{"formula": "ZrTaS4", "sg": "P2/m", "xc": "PBE+D3(BJ)", "unit-cell parameter a [Å]": 5.744, "lattice parameter b [Å]": 3.456, "cell parameter along the c axis [Å]": 6.023, "crystallographic density Dx [g/cm3]": 5.561, "average nearest-neighbour interatomic distance [Å]": 2.483, "lattice angle β of the conventional cell [deg]": 90.31}
{"formula": "Al₂CoMo", "sg": "P4/mmm", "case": "Fe-on-Mo substitution, on 1 of 8 sublattice sites", "xc": "DFT (PBE)", "unit-cell parameter a [Å]": 2.804, "cell parameter along the c axis [Å]": 6.790, "mean dopant-site bond length (CN = 12) [Å]": 2.747, "ΔV_atom/V_atom [%]": -0.879}
{"formula": "Pd₂TiTe₄Se₂", "sg": "P3m1", "case": "Cl-on-Te substitution (site 1 of 4), on 1 of 16 sublattice sites", "xc": "PBE+D3(BJ)", "unit-cell parameter a [Å]": 3.833, "cell parameter along the c axis [Å]": 16.23, "mean dopant-site bond length (CN = 3) [Å]": 2.561, "ΔV_atom/V_atom [%]": -0.263}
{"formula": "BiSnCuAu", "sg": "Pmm2", "case": "Pb-on-Sn substitution (next to 4 Au and 2 Cu), Pb doping level: 12.5%", "xc": "DFT (PBE)", "unit-cell parameter a [Å]": 4.347, "lattice parameter b [Å]": 5.486, "cell parameter along the c axis [Å]": 7.796, "mean dopant-site bond length (CN = 6) [Å]": 2.969, "ΔV_atom/V_atom [%]": 0.592}
{"formula": "Mg₂Br₃I", "sg": "P3m1", "xc": "PBE+D3(BJ)", "unit-cell parameter a [Å]": 3.905, "cell parameter along the c axis [Å]": 12.80}
{"formula": "WTaN₂", "sg": "Pmm2", "xc": "r2SCAN meta-GGA", "unit-cell parameter a [Å]": 2.881, "lattice parameter b [Å]": 8.690, "cell parameter along the c axis [Å]": 5.015}
{"formula": "Al₃Cu₄", "sg": "R3̄m", "case": "Ge-on-Al substitution (next to 9 Al and 3 Cu), Ge doping level: 8.33%", "xc": "DFT (PBEsol)", "unit-cell parameter a [Å]": 2.675, "cell parameter along the c axis [Å]": 44.92, "mean dopant-site bond length (CN = 12) [Å]": 2.720, "ΔV_atom/V_atom [%]": 0.153}
{"formula": "Cd5HgSe2Te4", "sg": "P3m1", "case": "Bi substituting for Se (site 2 of 2), 1 in 6", "xc": "DFT (PBE)", "unit-cell parameter a [Å]": 4.612, "cell parameter along the c axis [Å]": 22.59, "mean dopant-site bond length (CN = 4) [Å]": 2.896, "ΔV_atom/V_atom [%]": 1.395}
{"formula": "ScNaNCl", "sg": "R3m", "xc": "DFT (PBEsol)", "unit-cell parameter a [Å]": 3.378, "cell parameter along the c axis [Å]": 19.12, "crystallographic density Dx [g/cm3]": 3.095, "average nearest-neighbour interatomic distance [Å]": 2.375, "mean nearest-neighbour (NN) distance of sodium for a coordination number of 6 [Å]": 2.680}
{"formula": "NbZrO₄", "sg": "P4̄m2", "case": "Y-on-Zr substitution, on 1 of 4 sublattice sites", "xc": "DFT (PBE)", "unit-cell parameter a [Å]": 3.599, "cell parameter along the c axis [Å]": 5.242, "mean dopant-site bond length (CN = 4) [Å]": 2.244, "ΔV_atom/V_atom [%]": 1.642}
{"formula": "Te₆O₁₁Br₂", "sg": "Cmcm", "xc": "PBE+D3(BJ)", "unit-cell parameter a [Å]": 11.75, "lattice parameter b [Å]": 6.913, "cell parameter along the c axis [Å]": 15.61, "experimental value": "a = 11.816, b = 6.88, c = 15.823 Å (diffraction, on the paper's own axes)"}
{"formula": "Al₂GaScN₄", "sg": "Pm", "case": "Hf-on-Sc substitution, biaxially strained by +3% in the (010) plane ({11-20} in parent hexagonal indices), 1 out of 4 replaced", "xc": "DFT (PBEsol)", "unit-cell parameter a [Å]": 5.293, "lattice parameter b [Å]": 3.165, "cell parameter along the c axis [Å]": 5.767, "mean dopant-site bond length (CN = 4) [Å]": 2.066, "ΔV_atom/V_atom [%]": 0.211}